formula & space group & case & functional & remark & result & observed \\
\hline
In3AlSb4 & R3m & - & PBEsol & - & formation energy per atom -0.07 eV per atom & - \\
TaSbSe$_{5}$ & I4mm, #107 & - & MACE-MPA-0 (machine-learned potential) & - & lowest Γ-point phonon frequency excluding acoustic modes (imaginary reported as negative) -40.26 cm^-1 & - \\
FeCoPdNi & Pmmm, #47 & - & MACE-MPA-0 (machine-learned potential) & - & atomic volume 12.5 Å³ per atom & - \\
In$_{2}$PAs & P$\bar{4}$m2, #115 & biaxial ε$_{∥}$ = -3%, (001) plane & PET-OMAD-S (machine-learned potential) & - & lowest Γ-point phonon frequency excluding acoustic modes (imaginary reported as negative) 54.66 cm^-1 & - \\
MnCo6 & Cmcm & - & PBEsol & doubtful & DOS within ~0.4 eV of E$_{F}$ 1.406 states/eV per atom; spin polarization ratio near the Fermi energy -24.35 %; largest atomic spin magnetic moment 1.298 Bohr magnetons & - \\
SrCaRu$_{2}$O$_{6}$ & I$\bar{4}$2m, #121 & - & r²SCAN & - & DOS within ~0.2 eV of E$_{F}$ 0.804 states/eV per atom & - \\
fergusonite yttrium niobate & C2/c, #15 & - & PBE0@PBE & - & computed bandgap 6.36 eV & optical gap 4.4 eV (at an unstated temperature, from Tauc plots of transmittance, on a single crystal) \\
Ag (silver) & C2/m, #12 & biaxial ε$_{∥}$ = -2.4%, (001) plane & PBE & - & largest Ag–ligand distance in the first coordination shell 2.954 Å; out-of-plane strain normal to (001) 3.276 % & - \\
K$_{4}$AgAuBi$_{2}$ & C2/m, #12 & biaxial ε$_{∥}$ = +0.5%, (100) plane & r²SCAN & - & computed bandgap 1.26 eV & - \\
HfZrGeTiO$_{8}$ & I$\bar{4}$, #82 & - & PBEsol & - & harmonic average of the effective mass of holes over crystal directions 2.069 m_e; polycrystalline shear modulus in the Voigt-Reuss-Hill approximation 49.66 GPa; Hill Young's modulus E$_{H}$ 138.6 GPa; C11 396.7 GPa; C12 183.7 GPa & - \\
GeSi2N4 & Pm & +2.4% biaxial strain in the (001) plane & HSE06@PBE & - & computed bandgap 4.82 eV & - \\
MoCoSi & P-62m & -0.75% uniaxial strain along [11-20] & r²SCAN & - & DOS within ~0.2 eV of E$_{F}$ 0.940 states/eV per atom & - \\
Sb$_{2}$Te$_{3}$ (antimony telluride) & - & 2D sheet & HSE06 & - & computed bandgap 1.04 eV & - \\
HfTi & Pm-3m & - & PW91 & - & computed bandgap 0.00 eV & - \\
Al2NP & R3m & +1% uniaxial strain along [1-100] & PBEsol & - & strain energy E$_{s}$ 0.409 meV/atom; σ$_{uniaxial}$ (tensile > 0) 1.066 GPa & - \\
CoNiSe2 & P-3m1 & +1% biaxial strain in the (0001) plane & PBE & - & DOS within ~0.2 eV of E$_{F}$ 0.932 states/eV per atom; Fermi velocity averaged over the Fermi surface 3.045 10⁵ m/s; strain energy E$_{s}$ 1.620 meV/atom; avg. in-plane stress (+ = tension) 1.862 GPa & - \\
Pb$_{2}$HfSnO$_{6}$ & P4/mmm, #123 & - & LAK & - & computed lowest direct bandgap 3.220 eV & - \\
wurtzite indium arsenide & P6$_{3}$mc, #186 & - & LDA & - & atomic volume 27.3 Å³ per atom & InAs (F-43m): volume 27.79 Å³/atom (diffraction) \\
LiOH (lithium hydroxide) & P4/nmm, #129 & -1.5% uniaxial deformation along [100] & PBE+D3(BJ) & - & lowest Γ-point phonon frequency excluding acoustic modes (imaginary reported as negative) 286.4 cm^-1; average high-frequency dielectric constant 2.374; long-wavelength refractive index n$_{∞}$ averaged over polarisation directions 1.541 & unstrained LiOH (P4/nmm): refractive index 1.464 \\
CuZr & Cm, #8 & biaxial ε$_{∥}$ = -2%, (100) plane & PBE & - & atomic volume 17.5 Å³ per atom & - \\
TiCoPtCu & Pmmm, #47 & - & MACE-MPA-0 (machine-learned potential) & - & polycrystalline shear modulus in the Voigt-Reuss-Hill approximation 93.24 GPa; Hill Young's modulus E$_{H}$ 242.3 GPa; ν$_{VRH}$ 0.299; longitudinal wave speed c$_{L}$ in a polycrystal 5.339 km s⁻¹; v$_{t}$ (polycrystal) 2.856 km s⁻¹; elastic Debye temperature θ$_{D}$ 401.1 K & - \\
TiWAl$_{2}$Co$_{2}$ & P$\bar{4}$m2, #115 & - & PET-OMat-S (machine-learned potential) & - & atomic volume 13.5 Å³ per atom & - \\
Pd$_{6}$GeSi$_{2}$ & P$\bar{6}$, #174 & +1% uniaxial deformation along [0001] & PBE & doubtful: the k-mesh, or the interpolation on it, may be too coarse & DOS within ~0.2 eV of E$_{F}$ 0.222 states/eV per atom & - \\
InSbSeTe$_{2}$ & - & 2D sheet & PBE & doubtful & electron affinity (EA) 4.36 eV & - \\
InTe (indium monotelluride) & - & 2D sheet & r²SCAN & - & electron affinity (EA) 3.72 eV & - \\
GaBP$_{2}$ & P3m1, #156 & - & PBEsol & - & lattice parameter along the a axis 3.492 Å; cell parameter along the c axis 5.914 Å; density 3.788 g cm⁻³; mean nearest-neighbour (NN) spacing 2.077 Å; minimum distance from B to its nearest neighbors 1.976 Å; largest B–ligand distance in the first coordination shell 2.105 Å & - \\
Pd$_{4}$GeTi & P$\bar{6}$m2, #187 & at 3 GPa & PBEsol & - & lattice parameter along the a axis 4.322 Å; cell parameter along the c axis 5.392 Å; density 10.40 g cm⁻³; mean nearest-neighbour (NN) spacing 2.546 Å; minimum distance from Ti to its nearest neighbors 2.495 Å; largest Ti–ligand distance in the first coordination shell 2.825 Å & - \\
Li$_{2}$TaSbO$_{6}$ & R$\bar{3}$, #148 & - & RPBE & - & computed bandgap 2.98 eV & - \\
NbSSe & - & 2D sheet & r²SCAN & doubtful & work function 5.99 eV & - \\
GaS & R3m & - & r2SCAN+D3(BJ) & - & computed lowest direct bandgap 2.138 eV & GaS (P63/mmc): smallest direct gap 2.92 eV (modulated reflectance at room temperature) \\
As$_{2}$Se$_{3}$ (arsenic triselenide) & - & 2D sheet & LDA & - & E$_{vac}$ − E$_{VBM}$ 5.33 eV & - \\
Hf$_{2}$Ta$_{5}$C$_{7}$ & I4/mmm, #139 & +3% uniaxial deformation along [110], cell otherwise fixed & PBE & - & mean nearest-neighbour (NN) spacing 2.243 Å; minimum distance from Hf to its nearest neighbors 2.263 Å; largest Hf–ligand distance in the first coordination shell 2.331 Å & - \\